Task: estimate the r²SCAN+SOC result for a neutral interstitial helium atom in Ag5CaIn (space group I-4m2) (28-atom supercell, elemental reference states) (remark: doubtful: it includes the strain energy of another functional's geometry).
Answer: E_f 1.63 eV

Task: estimate the HSE06+D3(BJ) result for a chlorine substitutional on sulfur (site 1 of 3) in MoS3Se7Ta4 (space group Cm) (site fraction 1/9) (remark: doubtful: the cells may differ in a second way, such as a distortion that only some of them made, so their differences needn't come from the stated change).
Answer: average DOS within approximately ±0.4 eV of the Fermi level 0.398 states/eV per atom

Q: What does HSE06 hybrid DFT give for the (100) surface of AuCl6CuRb2 (space group I4/mmm) (10.5 Å thick film)?
A: The calculated minimum direct energy gap is 1.567 eV.

Task: estimate the HSE06 hybrid DFT result for As substituting for Se in Li3TaSSe3 (space group R3m) (1 in 12).
Answer: calculated largest E_g near the Fermi energy 1.811 eV, calculated highest occupied to lowest unoccupied eigenvalue gap 1.169 eV, net μ_spin per cell 1 Bohr magnetons and maximum local spin moment 0.381 Bohr magnetons

Task: estimate the HSE06+D3(BJ) result for a freestanding sheet of Mo2S5SeTi (space group Cm) (number of layers: 2).
Answer: calculated band-gap energy 0.46 eV

Task: estimate the rMS-RPBEl result for the (001) surface of alpha-AgVO3 (space group C2/c) (10.6 Å film).
Answer: valence band maximum below the vacuum level 6.65 eV

Task: estimate the r2SCAN meta-GGA result for Au2PdSn (space group I-4m2).
Answer: average DOS within approximately ±0.4 eV of the Fermi level 0.430 states/eV per atom

Task: estimate the HSE06 hybrid DFT result for a slab model of the (001) surface of Br2Ga (roughly 10 Å in thickness, outermost Br sites occupied by I).
Answer: E_vac − E_CBM 3.32 eV

Q: What does HSE06 hybrid DFT give for a sodium substitutional on strontium (next to 4 Ag and 3 Ga) in AgGaSr2 (space group P2_1/m) (site fraction 1/16)?
A: The ΔE_sub is 0.65 eV.

Q: What does WC give for a cadmium substitutional on gold in AuCa2Pd3Si4 (space group P-4m2) (site fraction 1/4) (remark: doubtful: it includes the strain energy of another functional's geometry)?
A: The ΔE_sub is 0.88 eV.

Q: What does HSE06 hybrid DFT give for an antimony substitutional on arsenic (site 2 of 3) in As5In6N (space group Cm) (site fraction 1/15)?
A: The calculated highest occupied to lowest unoccupied eigenvalue gap is 0.038 eV.

Task: estimate the AM05 result for the (010) surface of CdHg3MgTe5 (space group Imm2) (9.2 Å thick film) (remark: doubtful: it includes the strain energy of another functional's geometry).
Answer: E_surf 0.24 J/m²

In experiments on SnTi2 (P63/mmc), the volume is 17.81 Å³/atom (diffraction).
Q: What does DFT-LDA give for SnTi2 (space group I4/mmm)?
A: The V/N is 17.2 Å^3/atom.

Q: What does DFT (PBEsol) give for the (010) surface of AuBaBiSe3 (space group P2_1/m) (8.5 Å thick film)?
A: The mean nearest-neighbor separation is 2.650 angstrom, the film thickness t from the outermost nuclear positions is 8.006 angstrom and the min. internuclear distance is 2.404 angstrom.

Q: What does r2SCAN meta-GGA give for CoK2O4Sn (space group I-4)?
A: The maximum local spin moment is 2.608 Bohr magnetons.

Q: What does SevenNet-0 (machine-learned potential) give for a neutral F vacancy in NaMgSO4F (space group C2/c) (32-atom cell, from the pure elements)?
A: The E_f is 4.84 eV.

Q: What does HSE06 hybrid DFT give for the (10-10) surface of Ag3Ca2Mg (space group P-3m1) (13.0 Å thick film)?
A: The calculated band-gap energy is 0.00 eV.

Q: What does r2SCAN meta-GGA give for TiRu2Ge (space group Fm-3m)?
A: The ΔE_f is -0.77 eV per atom.

Task: estimate the HSE06 hybrid DFT result for a slab model of the (110) surface of Ir4NiRh4 (thickness t ≈ 11 Å (ordered-cell indices)).
Answer: vacuum work function 5.31 eV

Q: What does r²SCAN+rVV10 give for RhMnNi2Se8 (space group C2/m) (remark: not the ground state)?
A: The Voigt-Reuss-Hill Poisson ratio ν_VRH is 0.307.

Task: estimate the DFT (PBEsol) result for the (10-10) surface of ScAu5 (space group P-62m) (8.6 Å film).
Answer: average DOS within approximately ±0.2 eV of the Fermi level 0.367 states/eV per atom

Task: estimate the MACE-MPA-0 (machine-learned potential) result for Pd4Pt5 (space group Immm).
Answer: V/N 15.5 Å^3/atom

Q: What does r2SCAN meta-GGA give for an aluminum substitutional on cobalt in Heusler Co2MnSi (site fraction 1/16)?
A: The lattice parameter a is 5.613 angstrom, the average nearest-neighbor distance at the 8-coordinate dopant site is 2.497 angstrom and the change in cell volume per atom is 1.581 %.

Q: What does r2SCAN meta-GGA give for NZnZr2 (space group P6_3/mmc)?
A: The average DOS within approximately ±0.4 eV of the Fermi level is 0.454 states/eV per atom.